DFT results

According to r2SCAN, orthorhombic Sb2GeO5 (Cmc2_1) (remark: doubtful) has a directionally averaged hole effective mass (harmonic mean) of 1.860 m₀.
At the r2SCAN level, trigonal CdZn3S3Te (P3m1) shows a volume per atom of 23.0 Å^3/atom.
At the r2SCAN level, orthorhombic SnSi2Ge (Imm2) shows a highest zone-center phonon frequency of the computed cell of 439.9 cm⁻¹ and an enthalpy of mixing ΔH_mix from the Imm2 end members SnSi3 and SnGe3 of 9.470 meV atom⁻¹.
At the vdW-DF-cx level, orthorhombic TlBiO4 (Cmmm) (remark: doubtful: the cells may differ in a second way, such as a distortion that only some of them made, so their differences needn't come from the stated change) shows a volume per atom of 14.6 Å^3/atom.
At the PBEsol level, hexagonal ZrNbSiC (P-6m2) shows a B_0 of 190 GPa.
At the HSE06 level, Ca3GeO (Imma) (+0.75% biaxial strain in the (001) plane) shows an a-axis length of 6.716 Å, a lattice parameter b of 9.500 Å, a cell parameter along the c axis of 6.665 Å, a mass density of 3.262 g/cm3, a mean nearest-neighbor separation of 2.524 Å and a min. O–1NN distance of 2.371 Å. When Ca3GeO (Imma) is measured, a = 6.69, b = 9.45, c = 6.69 Å (powder X-ray diffraction, on the paper's own axes).
According to rev-vdW-DF2, trigonal Ge2SnS2Se4 (P3m1) has a volume per atom of 23.3 Å^3/atom.
According to r2SCAN, tetragonal Ag8Al (I4/mmm) has a lowest zone-center optical phonon frequency (negative if imaginary) of 77.98 cm⁻¹.
At the LDA level, KHg2GaTe4 (I-42m) (remark: doubtful: it includes the strain energy of another functional's geometry) shows a heat of formation of -0.28 eV per atom.
At the r²SCAN+D3(BJ)-ATM level, rhombohedral CdGeO3 (cadmium metagermanate) (R-3) (on the lattice of ZnGeO3) shows a static dielectric constant ε_0 of 9.2.
According to HSE06+D3(BJ), 2H-SnS2 (P-3m1) (+2.4% uniaxial strain along [11-20]) has a volume per atom of 21.9 Å^3/atom.
According to PBEsol, triclinic InGaAlBAs2N2 (P1) (remark: doubtful: the cell and its end members may not have kept one structure) has an enthalpy of mixing ΔH_mix from the I-4 end members InGaAlBAs4 and InGaAlBN4 of 119.7 meV atom⁻¹.